rhombohedral InSbSeTe2 (#160), 2D sheet, 1-layer | LDA (remark: doubtful) | electron affinity (EA) 4.6 eV
BiSbTe3, 2D sheet | HSE06@PBE | electron affinity (EA) 4.0 eV
rhombohedral Bi2Te3 (#166), 2D sheet, thickness of 2 layers | PBEsol+D3(BJ) | electron affinity (EA) 4.5 eV [experiment: Bi2Te3 (R-3m): electron affinity = 5.2 eV]
rhombohedral Sb2SeTe2 (#160), 2D sheet, 1-layer | r2SCAN+D4 (remark: doubtful) | electron affinity (EA) 4.6 eV
wurtzite CdS (P63mc), (11-20) surface, 4.1 Å film | PBE | electron affinity (EA) 3.6 eV [experiment: CdS (P63mc): electron affinity = 4.8 eV (single crystal, photoemission)]
zinc-blende Si0.5Ge0.5, (110) surface plane, 9.8 Å thick hydrogen-passivated film | PBEsol | electron affinity (EA) 3.5 eV
open-framework Si (Si24) (#63), (001) surface plane, 12.7 Å thick hydrogen-passivated film | PBE | electron affinity (EA) 3.9 eV
orthorhombic CsPbBr3 (#62), (010) surface plane, film 9.0 angstroms in thickness | PBE+D3(BJ) | electron affinity (EA) 2.6 eV